{"formula": "PbSi6C", "sg": "P3m1", "xc": "LDA", "V/N [Å³/atom]": 18.2}
{"formula": "GePbSi2C3Sn", "sg": "Cm", "xc": "PET-MAD-S 1.6 (machine-learned potential)", "V/N [Å³/atom]": 15.9}
{"formula": "NbSe2Br2", "sg": "C2/m", "xc": "r²SCAN+D3(BJ)", "V/N [Å³/atom]": 25.7, "measured": "volume = 25.58 Å³/atom (293 K, diffraction)"}
{"formula": "Fr2BiP2", "sg": "Fmmm", "xc": "r²SCAN", "V/N [Å³/atom]": 43.7}
{"formula": "Mg2BN2Br", "sg": "C2/c", "xc": "MACE-MPA-0 (machine-learned potential)", "V/N [Å³/atom]": 15.9}
{"formula": "ordered GeS0.5Se1.5", "sg": "P-3m1", "xc": "r²SCAN+rVV10", "V/N [Å³/atom]": 22.2}
{"formula": "YNi4In", "sg": "F-43m", "xc": "HSE06", "V/N [Å³/atom]": 14.2}
{"formula": "Ba2SrSO6", "sg": "Fm-3m", "xc": "PBEsol", "V/N [Å³/atom]": 13.4}
{"formula": "Sc3Cu2Zn", "sg": "P4/mmm", "case": "+1% uniaxial strain along [110]", "xc": "MACE-MPA-0 (machine-learned potential)", "V/N [Å³/atom]": 17.8}
{"formula": "InAlB2P4", "sg": "Pmm2", "case": "P = 7.5 GPa", "xc": "LDA", "V/N [Å³/atom]": 15.3}
{"formula": "half-Heusler MgPtSb", "xc": "PET-OMAD-S (machine-learned potential)", "V/N [Å³/atom]": 20.6}
{"formula": "K2LiAs", "sg": "R3m", "xc": "r²SCAN", "remark": "doubtful: two programs disagree under PBEsol", "V/N [Å³/atom]": 29.4}
{"formula": "Zr3Ti3MnCo2Pd3", "sg": "Cmm2", "xc": "r²SCAN", "V/N [Å³/atom]": 15.6}
{"formula": "NaNS3", "sg": "R-3c", "xc": "PBEsol", "V/N [Å³/atom]": 18.2}
{"formula": "TiMo2Ni9", "sg": "Fmmm", "xc": "PBEsol", "V/N [Å³/atom]": 11.4}
{"formula": "cubic MnZrF6", "xc": "r²SCAN+rVV10", "V/N [Å³/atom]": 17.3}
{"formula": "Hf5In", "sg": "P4/mmm", "xc": "PBEsol", "V/N [Å³/atom]": 21.4}
{"formula": "SnHfSiGeO7", "sg": "P1", "case": "-1.2% axial strain in the [001] direction", "xc": "PET-OMAD-S (machine-learned potential)", "V/N [Å³/atom]": 13.0}
{"formula": "Mg2Sc6C", "sg": "Fm-3m", "xc": "MS1", "V/N [Å³/atom]": 22.3}
{"formula": "Li2AlIrO4", "sg": "P2/m", "xc": "r²SCAN", "V/N [Å³/atom]": 8.9}
{"formula": "ZrAuCu4", "sg": "F-43m", "case": "biaxial ε∥ = +1.6%, (111) plane", "xc": "PBEsol", "V/N [Å³/atom]": 13.8}
{"formula": "SrCaBiBr", "sg": "R3m", "xc": "PET-MAD-S 1.6+D3(BJ) (machine-learned potential)", "V/N [Å³/atom]": 34.2}
{"formula": "Cu2MnSiSe4", "sg": "I-42m", "case": "biaxial ε∥ = -0.8%, (001) plane", "xc": "SevenNet-0 (machine-learned potential)", "V/N [Å³/atom]": 22.0}
{"formula": "Cs5AuO2Se", "sg": "P4/mmm", "xc": "OFR2", "V/N [Å³/atom]": 36.2}
{"formula": "IrPdCuGa", "sg": "F-43m", "case": "biaxial ε∥ = +1%, (001) plane", "xc": "HSEsol+SOC", "V/N [Å³/atom]": 13.2}
{"formula": "rutile SnO2", "sg": "P42/mnm", "case": "P = 4.5 GPa", "xc": "HSE06", "V/N [Å³/atom]": 11.8, "measured": "SnO2 (P42/mnm) at ambient pressure: volume = 11.91 Å³/atom (diffraction)"}
{"formula": "ZrTaRu2", "sg": "P4/mmm", "xc": "rev-vdW-DF2", "V/N [Å³/atom]": 16.5}
{"formula": "ordered Mo0.75W0.25O3", "sg": "Pm", "xc": "PBEsol", "V/N [Å³/atom]": 14.0}
{"formula": "MgAg2Sn", "sg": "P4/mmm", "xc": "PBEsol+SOC", "V/N [Å³/atom]": 18.9}
{"formula": "NiGe", "sg": "P4/nmm", "xc": "MACE-MPA-0 (machine-learned potential)", "V/N [Å³/atom]": 13.3, "measured": "NiGe (Pnma): volume = 13.40 Å³/atom (diffraction)"}
{"formula": "La3Sb2S", "sg": "P-3m1", "xc": "MACE-MPA-0 (machine-learned potential)", "V/N [Å³/atom]": 31.7}
{"formula": "BiSbSe2Te", "sg": "P21/m", "case": "at 3 GPa", "xc": "vdW-DF2", "V/N [Å³/atom]": 31.5}